Calculated properties

Within GGA-PBEsol, TlAgGeCl6 in P312 is found to have a CBM effective mass of 1.14 mₑ.

Within r2SCAN+SOC, SnZnV4C2 in P-6m2 is found to have an enthalpy of formation of -0.41 eV atom⁻¹.

Within MS2, RhAu3 in Pm-3m is found to have a V/N of 16.3 Å³ per atom.

Within r2SCAN+D3(BJ)-ATM+SOC, Fr2S3 in Cmc21 is found to have a CBM effective mass of 0.65 mₑ.

Te in Pm-3m was studied in PET-OMAD-S (machine-learned potential), where its V/N equals 31.1 Å³ per atom. Experimentally, Te (P3121) has a volume of 33.94 Å³/atom (diffraction).

Cs2SCl6 in Fm-3m was studied in mBEEF, where its V/N equals 32.1 Å³ per atom.

Within GGA-PBEsol, Cu2O in Cmcm is found to have an enthalpy of formation of -0.29 eV atom⁻¹. In experiments on Cu2O (cuprite, Pn-3m), the formation enthalpy is -40.3 kcal/mol (298 K).

ZnGaInO4 in R3m (-2% uniaxial strain along [0001]) was studied in GGA-PBEsol (remark: doubtful), where its c-axis lattice thermal conductivity at 300 K equals 16.17 W/m-K.

Within HSE, Ga3ZnGe4 in Imm2 is found to have a density of electronic states g(E) within roughly 0.2 eV on either side of the Fermi level of 0.305 states/eV per atom.

Within AM05, FeNb3Ti2 in R-3m is found to have a density of electronic states g(E) within roughly 0.4 eV on either side of the Fermi level of 0.933 states/eV per atom.

Within HSE, ordered Mg2PdSn0.5Ge0.5 in P-6m2 (remark: doubtful: it includes the strain energy of another functional's geometry) is found to have an enthalpy of formation of -0.51 eV atom⁻¹.

Within HSE, Zr2N2S in P-3m1 is found to have a calculated Eg (direct) of 2.642 eV.

Within r²SCAN, WMo5N3 in P3m1 is found to have a calculated band gap Eg of 0.00 eV.

CrRh in Pmma (at 6 GPa) was studied in MS-B86bl, where its V/N equals 12.3 Å³ per atom.

Within PET-MAD-S 1.6 (machine-learned potential), AlPt2Sr in R-3m (remark: without LO-TO splitting) is found to have a highest-frequency Γ mode without LO–TO splitting of 325 1/cm.

Within r²SCAN, NiCdC2O6 in R-3 is found to have a softest optical mode frequency at q = 0 (negative if unstable) of 139.2 1/cm.

CsRbTe in P4/nmm was studied in r²SCAN, where its CBM effective mass equals 0.31 mₑ.

Within GGA-PBEsol, Hg7S2Se2Te3 in C2/m (remark: without LO-TO splitting) is found to have a highest-frequency Γ mode without LO–TO splitting of 189 1/cm.

CdLiRbO2 in P3m1 was studied in GGA-PBEsol, where its softest optical mode frequency at q = 0 (negative if unstable) equals 73.88 1/cm.

Within rVV10, GeBi2Se4 in R3m (remark: doubtful: the gap is so narrow that the bands may be inverted) is found to have a mh* (harmonic average over directions) of 0.372 mₑ.

Within GGA-PBEsol, CdSiN2 in I-42d (+1.2% biaxial strain in the (001) plane) is found to have a static dielectric constant κ of 11.6.

Within r²SCAN, Mg3GeSe4 in I-42m (on the lattice of Mg3SnSe4) (remark: without LO-TO splitting) is found to have a highest-frequency Γ mode without LO–TO splitting of 268 1/cm.

Within r²SCAN, Co2LuBGe in I4mm is found to have an ab-plane electron-phonon resistivity at 300 K of 19.17 uOhm cm, a c-axis electron-phonon resistivity at 300 K of 7.991 uOhm cm, an electron-phonon mass enhancement parameter λ of 0.262 and an electronic MFP λe (T = 300 K) of 9.527 nm.

In2ScRbCl6 in R3 was studied in HSE (remark: doubtful), where its CBM effective mass equals 2.46 mₑ.

Within GGA-PBEsol, Al2CO in R-3m (remark: doubtful) is found to have an average high-frequency dielectric constant of 6.087 and a static refractive index n(0) averaged over directions of 2.467. As measured, Al2CO (hexagonal, P63mc) has a refractive index of 2.11 (at 589 nm, in the basal plane).

NiPt2Si6 in P-3m1 was studied in SevenNet-l3i5 (machine-learned potential), where its polycrystalline shear modulus in the Voigt-Reuss-Hill approximation equals 14.99 GPa, its Hill-averaged Young's modulus equals 43.42 GPa, its elastic stiffness c11 equals 159.8 GPa, its elastic stiffness c12 equals 115.0 GPa, its elastic stiffness c13 equals 133.8 GPa and its elastic stiffness c33 equals 178.4 GPa.

Si3GeSn2 in P3m1 (-0.75% biaxial strain in the (0001) plane) was studied in vdW-DF3-opt2, where its V/N equals 25.2 Å³ per atom.

Within PET-OMat-S (machine-learned potential), InAl3P3Bi in P3m1 is found to have a V/N of 24.9 Å³ per atom.

ordered Mg0.5Zn0.5Se in Pmma was studied in GGA-PBEsol, where its ΘD (elastic) equals 232.3 K.

Sc3B4 in Immm was studied in GGA-PBEsol (remark: without LO-TO splitting), where its highest-frequency Γ mode without LO–TO splitting equals 790 1/cm.

half-Heusler TiCoAs in F-43m (at 16 GPa) was studied in DFT-LDA, where its V/N equals 12.9 Å³ per atom.

Within v2-sregTM, In2CuAuTe4 in I-42m is found to have a calculated band gap Eg of 0.00 eV.